Simulation summary

Q: What does r2SCAN give for a sheet of SnGeO3 (space group R-3) (2 layers)?
A: The mean electron mass is 0.73 m_e.

Q: What does HSE06 give for HgPH3 (space group #11)?
A: The calculated band gap is 2.44 eV.

Q: What does mBEEF give for Tl2HgSiTe4 (space group I-42m)?
A: The calculated widest gap near the Fermi level is 0.905 eV and the calculated gap between filled and empty levels is 0.905 eV.

Q: What does vdW-DF2 give for La2Ti2O7 (110) (space group #12) (d_slab = 11.6 Å)?
A: The electron affinity is 2.71 eV.

Q: What does HSE06 give for Cu3O2F2 (space group #14)?
A: The largest spin moment on one atom is 0.778 μB.

Q: What does r2SCAN+rVV10 give for As(S) (site 3 of 4) in ordered SnS1.6Se0.4 (space group #164) (1 in every 24 substituted)?
A: The net spin moment of the cell is 1 μB and the largest spin moment on one atom is 0.389 μB.

Task: estimate the LAK result for Cd4Se2STe (space group Cm).
Answer: hole mass (harmonic mean over directions) 0.331 m_e

Task: estimate the HSE06 result for In8PCAs6 (space group #38) (middle one of the dopant pairs) (remark: doubtful: it includes the strain energy of another functional's geometry).
Answer: interaction energy of the pair (negative for attraction) -0.157 eV

Task: estimate the r2SCAN result for Hf(Cu) in CuMoO4-III (1 in every 4 substituted) (remark: not the ground state).
Answer: lattice constant a 4.731 Å, lattice constant b 4.898 Å, lattice constant c 5.790 Å, mean distance from the doped site to its 4 nearest neighbours 2.033 Å and change in volume per atom 0.504 %

Task: estimate the HSE06 result for Hf4C2SiGe (11-20) (space group #187) (d_slab = 6.5 Å).
Answer: calculated band gap 0.00 eV

Q: What does WC give for Rb2PdCl3I (110) (space group #38) (d_slab = 10.3 Å) (remark: doubtful: it includes the strain energy of another functional's geometry)?
A: The surface energy is 0.14 J/m2.

Q: What does PBEsol+D3(BJ) give for CaMgAu2 (11-20) (space group #166) (d_slab = 9.3 Å)?
A: The work function is 3.73 eV.

Q: What does PBEsol give for Ta4SnC2As (11-20) (space group #187) (d_slab = 8.1 Å) (remark: doubtful)?
A: The density of states within about 0.2 eV of the Fermi level is 0.574 states/eV per atom.

Task: estimate the HSE06 result for Pb2PdCl6 (space group P21/c).
Answer: lattice constant a 9.519 Å, lattice constant b 6.630 Å, lattice constant c 7.914 Å, density 4.878 g/cm³, mean distance to the nearest neighbour 2.552 Å and β of the conventional cell 89.51 °
Experiment gives it a = 9.037, b = 6.224, c = 8.162 Å (single crystal, single-crystal X-ray diffraction, on the paper's own axes).

Q: What does MS-PBEl give for C(N) (site 3 of 7) in Sc4In3N7 (space group #44) (1 in every 14 substituted) (remark: doubtful: the moment doesn't fit the electron count, so bands are partly filled on this k-mesh)?
A: The net spin moment of the cell is 0.748 μB and the largest spin moment on one atom is 0.176 μB.

Q: What does r2SCAN give for Hf2ZrW3N6 (space group #143)?
A: The volume is 11.6 Å³/atom.

Task: estimate the HSE12s result for Ba4PtAg2 (110) (space group #12) (d_slab = 13.5 Å) (remark: doubtful: it includes the strain energy of another functional's geometry).
Answer: surface energy 0.49 J/m2

Q: What does LDA give for Pb2Sn2SeTe3 (100) (space group #12) (d_slab = 14.5 Å) (remark: doubtful: it includes the strain energy of another functional's geometry)?
A: The surface energy is 0.59 J/m2.

Q: What does r2SCAN give for Ga substituting for Ge (5-fold site) in GeTe (space group P4/m) (1 in 16)?
A: The lattice constant a is 11.37 Å, the lattice constant c is 3.987 Å, the mean distance from the doped site to its 5 nearest neighbours is 2.822 Å and the change in volume per atom is -1.048 %.

Task: estimate the r2SCAN result for the (11-20) surface of Ta3AsP2 (space group P-6m2) (6.6 Å film).
Answer: ionization energy 4.51 eV

Task: estimate the PBEsol+DMFT result for NiCuAl2 (space group #225).
Answer: largest lasting moment of a d shell in the paramagnet 0.000 μB, largest instantaneous moment of a d shell 0.912 μB and mass enhancement of the quasiparticles 1.063

Task: estimate the LDA result for KAsF6 (001) (space group #12) (d_slab = 8.4 Å) (remark: doubtful: it includes the strain energy of another functional's geometry).
Answer: surface energy 0.06 J/m2

Q: What does HSE06 give for neutral Zn(Sn) (site 2 of 4) in a sheet of MgSn4ZnO6 (supercell size: 36 atoms)?
A: The height between the outermost atoms is 2.665 Å, the mean outward shift of the defect site's first shell of neighbours is 0.190 Å and the largest shift of a host atom is 0.299 Å.

Q: What does HSE06 give for ordered Ba0.8Ca0.2F2 (101) (space group #87) (d_slab = 10.2 Å)?
A: The electron affinity is 0.98 eV.